Formula & Space group & System & measured & Theory & Remark & Result \\
\hline
Cr1 Ni5 & P4/mmm & - & - & LDA & - & DOS within ~0.2 eV of E$_{F}$ 1.608 states/eV per atom; spin polarisation near the Fermi level -47.91 %; highest spin moment of any atom 0.576 μB \\
Li2ThSnSe4 & P2/m & -2% biaxial strain in the (001) plane & - & r2SCAN & doubtful & static ε$_{r}$ 42.1 \\
Ag2 Ge1 S4 Zn1 & I$\bar{4}$2m & - & - & SG4 & - & atomic volume 20.8 Å³ per atom \\
TaNb3Mo2C3 & P3m1 & - & - & PET-MAD-S 1.6 (machine-learned potential) & - & atomic volume 13.5 Å³ per atom \\
FeCoS2 & P-4m2 & on the lattice of MnCoS2 & - & PBEsol+DMFT & - & theoretical electronic band gap 0.00 eV \\
Ca1 La1 S2 & R$\bar{3}$m & - & - & r2SCAN & - & ab-plane electron-phonon resistivity at 300 K 32.63 μΩ·cm; phonon-limited resistivity along the c axis at 300 K 44.26 μΩ·cm; electron-phonon coupling constant λ 0.412; electron MFP at 300 K 5.587 nm \\
Pb5SnS5Se & P3m1 & - & - & PET-MAD-S 1.6 (machine-learned potential) & - & Hill shear modulus 26.63 GPa; E$_{Hill}$ 68.70 GPa; elastic constant C$_{11}$ 88.42 GPa; elastic constant C$_{12}$ 31.61 GPa; elastic constant C$_{13}$ 43.76 GPa; elastic constant C$_{33}$ 75.59 GPa \\
Ca6 In3 Ni1 Pd2 & Cmmm & - & - & SG4 & - & atomic volume 23.9 Å³ per atom \\
Al1 As4 Ga2 In1 & Amm2 & -1% uniaxial strain along [100] & - & PET-OMat-S (machine-learned potential) & - & atomic volume 25.0 Å³ per atom \\
Fe1 Mn1 Si4 & P4/mmm & - & - & TM & - & theoretical electronic band gap 0.00 eV \\
BeZnS2 & I-42d & - & - & PBEsol & without LO-TO splitting & highest phonon wavenumber at q = 0 (without LO–TO splitting) 569 cm⁻¹ \\
Hf2N2Se & P63/mmc & - & - & DSH & - & theoretical electronic band gap 1.58 eV \\
O4 Sn1 Zn2 & I$\bar{4}$2d & - & O4 Sn1 Zn2 (spinel, Fd-3m): density = 6.393 g/cm³ (X-ray density) & r2SCAN & - & density 5.850 g/cm^3; avg. NN distance r$_{NN}$ 1.962 Å; lattice constant a 7.292 Å; cell parameter along the c axis 6.694 Å; average distance from the Sn site to its 4 nearest neighbors 1.970 Å \\
Cu1 Pt4 & I4/m & - & - & MACE-MPA-0 (machine-learned potential) & without LO-TO splitting & highest phonon wavenumber at q = 0 (without LO–TO splitting) 171 cm⁻¹ \\
Al2 Fe1 Rh3 & P4/mmm & +3% uniaxial strain along [100], other dimensions held & - & PBEsol & - & net spin moment 0.69 μ_B/atom \\
ZB InP & - & -2% biaxial strain in the (110) plane & unstrained InP (F-43m): volume = 25.27 Å³/atom (diffraction) & r2SCAN0 & - & atomic volume 24.6 Å³ per atom \\
Cl1 I1 Li2 & I$\bar{4}$2d & +1.5% biaxial strain in the (001) plane & - & r2SCAN & - & lowest zone-center optical phonon frequency (negative if imaginary) 61.49 cm⁻¹; orientationally averaged electronic relative permittivity ε$_{r}$,∞ 2.797; zero-frequency electronic refractive index (directional average) 1.672; double refraction (n$_{e}$ − n$_{o}$) 0.004 \\
Ag2 Cd1 Ge1 Te4 & I$\bar{4}$ & - & - & PBEsol+D3(BJ) & - & theoretical electronic band gap 0.00 eV \\
Au4 K2 Rb2 S3 Se1 & Imm2 & - & - & r2SCAN & doubtful: two programs disagree under PBEsol & average bond length from S to its 2 closest atoms 2.320 Å \\
Ta5W4 & P-3m1 & - & - & PBEsol & without LO-TO splitting & highest phonon wavenumber at q = 0 (without LO–TO splitting) 192 cm⁻¹ \\
C2 In1 Si1 Ti4 & P$\bar{6}$m2 & - & - & rSCAN & doubtful: it includes the strain energy of another functional's geometry & ΔH$_{f}$ -0.86 eV atom⁻¹ \\
C2 O6 Rb1 Sc1 & R$\bar{3}$ & - & - & PBEsol & - & lowest zone-center optical phonon frequency (negative if imaginary) 82.93 cm⁻¹; orientationally averaged electronic relative permittivity ε$_{r}$,∞ 2.939; zero-frequency electronic refractive index (directional average) 1.714; double refraction (n$_{e}$ − n$_{o}$) -0.277 \\
CsRbLiRhBr6 & P3m1 & - & - & PBEsol & - & CBM effective mass 1.09 m_0 \\
Cs1 Li1 Mg1 S2 & C2/m & - & - & PBEsol+D3(BJ) & doubtful: it includes the strain energy of another functional's geometry & ΔH$_{f}$ -1.50 eV atom⁻¹ \\